Computed values

monoclinic CdSO4·H2O (#14) | r2SCAN shifted to the HSE06 gap | principal index of refraction at λ = 589 nm with vibration direction 7° from c 1.62 | RI at 589 nm (along b) 1.65 | n(589 nm) nearly ⊥ bc 1.67 [lab value: refractive index = 1.624 (powder, at 589 nm, middle principal value, grain immersion in white light)]
monoclinic BaCl6Sn2 (#12) | r2SCAN+rVV10 shifted to the HSE06 gap | refractive index n at 15° from [100] (λ = 589 nm) 1.98 | principal index of refraction at λ = 589 nm with vibration direction 39° from c 2.04 | RI at 589 nm (along b) 2.19
monoclinic C14H9CuNO5 (#4) | r2SCAN+rVV10 shifted to the HSE06 gap | RI at 589 nm (along b) 1.82 | RI at 589 nm (along a) 1.83 | refractive index at 589 nm normal to the ab plane 1.91
orthorhombic F3ORbV (#55) | r2SCAN+U shifted to the HSE06 gap | RI at 589 nm (along a) 1.66 | RI at 589 nm (along b) 1.61 | refractive index for 589 nm light polarised parallel to the c-axis 1.50
monoclinic C4H8F4O2Te (#15) | r2SCAN+rVV10 shifted to the HSE06 gap | RI at 589 nm (along b) 1.61 | principal index of refraction at λ = 589 nm with vibration direction 3° from c 1.63 | n(589 nm) nearly ⊥ bc 1.68
monoclinic AuNpO5 (#12) | r2SCAN shifted to the HSE06 gap | principal index of refraction at λ = 589 nm with vibration direction 32° from c 2.47 | refractive index n at 11° from [100] (λ = 589 nm) 2.99 | RI at 589 nm (along b) 3.27
ZnGeSe2 (R3m) | r2SCAN+rVV10 shifted to the HSE06 gap | refractive index perpendicular to the c axis at 589 nm 3.62 | refractive index for 589 nm light polarised parallel to the c-axis 3.68
orthorhombic Br5K2Pr (#62) | r2SCAN+rVV10 shifted to the HSE06 gap | RI at 589 nm (along a) 1.87 | RI at 589 nm (along b) 1.88 | refractive index for 589 nm light polarised parallel to the c-axis 1.89
KMgVCl6 (C2/c) | r2SCAN+U+rVV10 shifted to the HSE06 gap | principal index of refraction at λ = 589 nm with vibration direction 17° from c 1.72 | refractive index n at 17° from [100] (λ = 589 nm) 1.74 | refractive index at 589 nm in a direction 3° from the b axis 1.74
PaTiO4Cl (C2/m) | r2SCAN shifted to the HSE06 gap | RI at 589 nm (along b) 2.06 | refractive index for 589 nm light polarised parallel to the c-axis 2.17 | refractive index at 589 nm normal to the bc plane 2.21
monoclinic C2LuO6Tl (#15) | r2SCAN shifted to the HSE06 gap | principal index of refraction at λ = 589 nm with vibration direction 27° from c 1.72 | RI at 589 nm (along b) 1.85 | refractive index n at 46° from [100] (λ = 589 nm) 1.87
tetragonal Br2DyErO2 (#99) | r2SCAN+rVV10 shifted to the HSE06 gap | refractive index perpendicular to the c axis at 589 nm 2.06 | refractive index for 589 nm light polarised parallel to the c-axis 1.96
triclinic Br6Na2TlV (#1) | r2SCAN+U+rVV10 shifted to the HSE06 gap | refractive index at 589 nm in a direction 39° from the b axis 2.05 | principal index of refraction at λ = 589 nm with vibration direction 45° from c 2.15 | n (λ = 589 nm, E along another direction 45° from c) 2.18
Cd2SiS4 (I-42m) | r2SCAN+rVV10 shifted to the HSE06 gap | refractive index perpendicular to the c axis at 589 nm 2.33 | refractive index for 589 nm light polarised parallel to the c-axis 2.28
monoclinic chlorobenzoic acid (C7H5O2Cl) (#4) | r2SCAN+rVV10 shifted to the HSE06 gap | n(589 nm) nearly ⊥ bc 1.63 | RI at 589 nm (along b) 1.92 | principal index of refraction at λ = 589 nm with vibration direction 3° from c 2.16
triclinic C19H16N2O2 (#2) | r2SCAN+rVV10 shifted to the HSE06 gap | refractive index n at 44° from [100] (λ = 589 nm) 1.60 | principal index of refraction at λ = 589 nm with vibration direction 46° from c 1.88 | refractive index at 589 nm in a direction 34° from the b axis 2.15
GdAlO3 (Imma) | r2SCAN shifted to the HSE06 gap | RI at 589 nm (along a) 2.00 | RI at 589 nm (along b) 1.98 | refractive index for 589 nm light polarised parallel to the c-axis 2.03
orthorhombic O5SiV2 (#70) | r2SCAN+U shifted to the HSE06 gap | RI at 589 nm (along a) 2.06 | RI at 589 nm (along b) 1.97 | refractive index for 589 nm light polarised parallel to the c-axis 1.95
orthorhombic Ga4La2O9 (#55) | r2SCAN shifted to the HSE06 gap | RI at 589 nm (along a) 1.96 | RI at 589 nm (along b) 1.95 | refractive index for 589 nm light polarised parallel to the c-axis 1.91
monoclinic trichloroethane (C2H3Cl3) (#14) | r2SCAN+rVV10 shifted to the HSE06 gap | principal index of refraction at λ = 589 nm with vibration direction 36° from c 1.61 | RI at 589 nm (along b) 1.72 | refractive index n at 38° from [100] (λ = 589 nm) 1.75
KInSe (Cmcm) | r2SCAN+rVV10 shifted to the HSE06 gap | RI at 589 nm (along a) 2.69 | RI at 589 nm (along b) 2.70 | refractive index for 589 nm light polarised parallel to the c-axis 1.01
trigonal Ga3Ge2O14SbSr3 (#150) | r2SCAN shifted to the HSE06 gap | refractive index perpendicular to the c axis at 589 nm 1.77 | refractive index for 589 nm light polarised parallel to the c-axis 1.81
orthorhombic MoN3Rb3 (#63) | r2SCAN shifted to the HSE06 gap | RI at 589 nm (along a) 2.41 | RI at 589 nm (along b) 2.33 | refractive index for 589 nm light polarised parallel to the c-axis 2.93
monoclinic C8H8CuN14O4 (#14) | r2SCAN+rVV10 shifted to the HSE06 gap | principal index of refraction at λ = 589 nm with vibration direction 49° from c 1.48 | RI at 589 nm (along b) 1.76 | refractive index n at 37° from [100] (λ = 589 nm) 1.85
monoclinic Ca3MoO6 (#14) | r2SCAN shifted to the HSE06 gap | principal index of refraction at λ = 589 nm with vibration direction 3° from c 2.19 | RI at 589 nm (along b) 2.23 | n(589 nm) nearly ⊥ bc 2.23
trigonal Cs2H6IrLi (#164) | r2SCAN shifted to the HSE06 gap with spin–orbit coupling | refractive index perpendicular to the c axis at 589 nm 1.83 | refractive index for 589 nm light polarised parallel to the c-axis 1.84
triclinic F3O3V2 (#1) | r2SCAN+U shifted to the HSE06 gap | refractive index at 589 nm in a direction 46° from the b axis 1.96 | refractive index n at 28° from [100] (λ = 589 nm) 2.25 | principal index of refraction at λ = 589 nm with vibration direction 44° from c 2.48
hexagonal B6BaEu6H2O26Si3 (#183) | r2SCAN shifted to the HSE06 gap | refractive index perpendicular to the c axis at 589 nm 1.91 | refractive index for 589 nm light polarised parallel to the c-axis 1.79
tetragonal AlKS4Sn (#82) | r2SCAN+rVV10 shifted to the HSE06 gap | refractive index perpendicular to the c axis at 589 nm 2.23 | refractive index for 589 nm light polarised parallel to the c-axis 2.12
monoclinic Bi2Cs2NpS6 (#12) | r2SCAN+rVV10 shifted to the HSE06 gap | refractive index at 589 nm normal to the ab plane 2.38 | RI at 589 nm (along a) 2.69 | RI at 589 nm (along b) 2.69
SnF2 (C2/m) | r2SCAN+rVV10 shifted to the HSE06 gap | refractive index n at 23° from [100] (λ = 589 nm) 1.85 | RI at 589 nm (along b) 1.90 | principal index of refraction at λ = 589 nm with vibration direction 59° from c 2.04
RbTl2PaSe4 (P2/m) | r2SCAN+rVV10 shifted to the HSE06 gap | refractive index at 589 nm for light polarized nearly perpendicular to the ab plane 2.72 | RI at 589 nm (along b) 3.03 | refractive index n at 6° from [100] (λ = 589 nm) 3.43